Calculated properties

Q: What does vdW-DF give for BaPbZr₂O₆ [Pmm2] (+3% biaxial strain in the (001) plane) (remark: doubtful)?
A: The average electron effective mass is 0.90 m_e.

Task: estimate the mBJ result for Mg₄SnZnO₆ [P2/m].
Answer: average electron effective mass 0.60 m_e

Task: estimate the PBE result for ordered Hf₀.₅Zr₀.₂₅Ti₀.₂₅S₂ [P4̄2m] (at 10 GPa) (remark: doubtful).
Answer: average electron effective mass 0.24 m_e

Q: What does PBE give for ordered Cd₀.₇₅Zn₀.₂₅Se [P2₁] (+1.5% uniaxial strain along [001], other dimensions held)?
A: The average electron effective mass is 0.07 m_e.

Task: estimate the revPBE+D3(BJ) result for ordered InGa₀.₅Al₀.₅O₃ [P6̄m2].
Answer: average electron effective mass 0.23 m_e

Task: estimate the rev-vdW-DF2 result for WMoS3Se [P3m1] (+2% biaxial strain in the (0001) plane).
Answer: average electron effective mass 0.61 m_e

Task: estimate the r2SCAN+rVV10 result for ordered Hf₀.₇₅Zr₀.₂₅O₂ [Pmm2] (+3% biaxial strain in the (010) plane, other dimensions held) (remark: doubtful: the result may have an error that comes from the set-up or the analysis).
Answer: average electron effective mass 0.98 m_e

Q: What does LDA give for 3R-molybdenum(IV) selenide (-1.5% biaxial strain in the (0001) plane)?
A: The average electron effective mass is 0.47 m_e.
As measured, MoSe2 (1H monolayer, P63/mmc) has an electron mass of 0.8 m_e (monolayer, temperature dependence of Shubnikov-de Haas oscillation amplitude).

Task: estimate the RPBE result for otavite (CdCO3) [R-3c] (+4.5% biaxial strain in the (0001) plane, other dimensions held).
Answer: average electron effective mass 0.53 m_e

Q: What does PBE give for Na₆PbO₅ [I4mm]?
A: The average electron effective mass is 0.32 m_e.

Task: estimate the PBEsol result for ditantalum pentoxide [Cmmm] (-1.6% biaxial strain in the (001) plane) (remark: doubtful).
Answer: average electron effective mass 0.37 m_e

Task: estimate the PBE result for HfSiC₂ [P3m1].
Answer: average electron effective mass 0.55 m_e